Calculated properties

2H-LiNbS2 (space group P63/mmc) (at 6 GPa) was studied in PBE0@PBE, where its calculated smallest direct gap equals 2.794 eV.

Within PBE+D4, Al (+0.75% (001) biaxial strain) is found to have a density of electronic states g(E) within roughly 0.2 eV on either side of the Fermi level of 0.380 states/eV per atom, a Fermi velocity averaged over the Fermi surface of 14.86 10⁵ m/s, a direction-averaged ω_p of 12.43 eV, an ab-plane unscreened plasma frequency of 12.49 eV, a c-axis Drude plasma frequency of 12.29 eV and an orientationally averaged ρλ figure of merit of 5.000 10⁻¹⁶ Ω m². Experiment gives unstrained Al (Fm-3m) a plasma energy of 12.3 eV (Drude fit to optical data), a plasma energy of 14.8 eV, a plasma energy of 15.2 eV (from fit of measured dielectric function to free-electron model, optical) and a product of resistivity and mean free path of 7.6 10⁻¹⁶ Ω m² (single crystal, by Fuchs' model, residual resistivity against thickness).

zinc-blende BeSe (space group F-43m) was studied in PET-OMAD-S+D3(BJ) (machine-learned potential), where its lattice thermal conductivity at 300 K, averaged over x, y and z equals 120.1 W m⁻¹ K⁻¹ and its orientation-averaged phonon thermal conductivity at 300 K for isotopically pure material equals 260.2 W m⁻¹ K⁻¹.

zinc-blende BSb was studied in r2SCAN meta-GGA, where its mean atomic volume equals 18.2 Å^3/atom.

ordered Ge0.5Si0.5C (space group P-4m2) (under uniaxial strain of +0.5% in the [001] direction) was studied in GGA-PBEsol, where its polycrystalline longitudinal sound velocity equals 9.544 km/s, its aggregate shear-wave velocity V_S equals 5.984 km/s and its Debye characteristic temperature from elastic data equals 879.3 K.

Within PET-OMAD-S (machine-learned potential), L12 AuPd3 (space group Pm-3m) (remark: without LO-TO splitting) is found to have a top zone-centre optical mode of 209 cm-1.

Within r2SCAN meta-GGA, Ti2TaRu3 (space group P4/mmm) is found to have an E_form of -0.70 eV per atom.

Within GW (G0W0@PBE), 3C-SiC (space group F-43m) (under uniaxial strain of -0.8% in the [110] direction) is found to have a calculated E_g of 2.14 eV. When unstrained SiC (3C, F-43m) is measured, the band gap is 2.2 eV (bulk).